[LDA] HfTiN2 (P-6m2): average DOS within approximately ±0.2 eV of the Fermi level = 0.848 states/eV per atom, largest single-site spin moment (m_max) = 0.000 Bohr magnetons
[MACE-MPA-0 (machine-learned potential)] Sr3HfMoO7 (I4mm): bulk modulus = 129 GPa
[LDA] KBiZr2Se6 (P4/mmm) (remark: doubtful): average DOS within approximately ±0.2 eV of the Fermi level = 0.179 states/eV per atom
[rigid-ion Morse (force field)] Ba2SrTi3O9 (Cmmm), at 10 GPa: volume = 11.9 Å3/atom
[LDA] lithium hafnium oxide (Li₂HfO₃) (C2/m, no. 12): ρ_calc = 6.919 g/cm³, mean nearest-neighbour (NN) spacing = 2.072 angstrom, unit-cell edge length a = 5.294 angstrom, b-axis lattice constant = 9.107 angstrom, unit-cell edge length c = 5.111 angstrom, β (conventional cell) = 110.5 deg [experiment: Li2HfO3 (Cc): density = 6.54 g/cm³ (directly measured, not X-ray density)]
[PBE] orthorhombic ZnSiN₂, +1.5% uniaxial strain along [100]: calculated lowest direct bandgap = 3.812 eV
[PBEsol] hcp Cd (P6₃/mmc, no. 194) (remark: doubtful: the k-mesh, or the interpolation on it, may be too coarse): unit-cell edge length a = 2.955 angstrom, unit-cell edge length c = 5.461 angstrom, ρ_calc = 9.038 g/cm³, mean nearest-neighbour (NN) spacing = 2.955 angstrom [experiment: a = 2.98, c = 5.62 Å (hexagonal), density = 8.65 g/cm³ (distorted hexagonal)]
[HSE06] MoReTe4 (P-6m2), at 3 GPa: largest single-site spin moment (m_max) = 0.931 Bohr magnetons
[optB88-vdW] TaWCN (P3m1, no. 156) (remark: doubtful): Fermi-surface average of vF = 4.275 10⁵ m/s
[r2SCAN] CdSbS2Br (C2/m), +3% uniaxial strain along [100], other dimensions held: calculated bandgap = 1.84 eV
[PBE] Zr₅CuPb₃ intermetallic (P6₃/mcm, no. 193): average DOS within approximately ±0.4 eV of the Fermi level = 0.787 states/eV per atom
[MACE-MPA-0+D3(BJ) (machine-learned potential)] aktashite (Cu₆Hg₃As₄S₁₂), -1.5% uniaxial strain along [0001]: strain energy per atom = 0.989 meV atom⁻¹, uniaxial stress (+ tensile, − compressive) = -1.036 GPa
[PBEsol] Zn2SeTe (P3m1), +3% biaxial strain in the (0001) plane, other dimensions held (remark: without LO-TO splitting): maximum zone-center phonon frequency (no LO-TO splitting) = 199 1/cm
[PBE] rock salt ScAs (Fm3̄m, no. 225): ΔHf = -1.38 eV per atom [experiment: formation enthalpy = -268 kJ/mol, or -1.39 eV/atom (298 K)]
[PBE+D3] MgCu (P4mm): calculated bandgap = 0.00 eV
[PBE] Y2HfTiO7 (Cm): calculated bandgap = 4.25 eV
[PBEsol] titanium tungsten carbide (Ti₃W₃C₅) (Cm, no. 8): ΔHf = -0.59 eV per atom
[PBEsol] copper selenide (CuSe₂) (Pa3̄, no. 205): average DOS within approximately ±0.4 eV of the Fermi level = 0.560 states/eV per atom
[MACE-MPA-0 (machine-learned potential)] Mn₆GaSn intermetallic (P6̄m2, no. 187) (remark: without LO-TO splitting): maximum zone-center phonon frequency (no LO-TO splitting) = 215 1/cm
[PBE] orthorhombic WP, +1% uniaxial strain along [100]: unit-cell edge length a = 5.812 angstrom, b-axis lattice constant = 3.263 angstrom, unit-cell edge length c = 6.228 angstrom, ρ_calc = 12.08 g/cm³, mean nearest-neighbour (NN) spacing = 2.480 angstrom, shortest W–X distance (X in the first shell) = 2.480 angstrom [experiment: WP (MnP-type orthorhombic, Pnma): a = 5.722, b = 3.243, c = 6.211 Å (300 K, Pnma setting, powder X-ray diffraction, on the paper's own axes); unstrained WP (MnP-type, Pnma): density = 12.3 g/cm³]
[rev-vdW-DF2] GaB₅N₃Sb₃ (P6̄m2, no. 187): ΔHf = 1.16 eV per atom
[HSEsol] SnGeTe₂, two-dimensional crystal: calculated bandgap = 1.16 eV
[PBEsol] Co₆TiSiGe₅ (P6mm, no. 183), at 15 GPa: net magnetic moment μ = 0.03 μB per atom
[PET-OMAD-S (machine-learned potential)] BaGeSi (R3m): bulk modulus = 46 GPa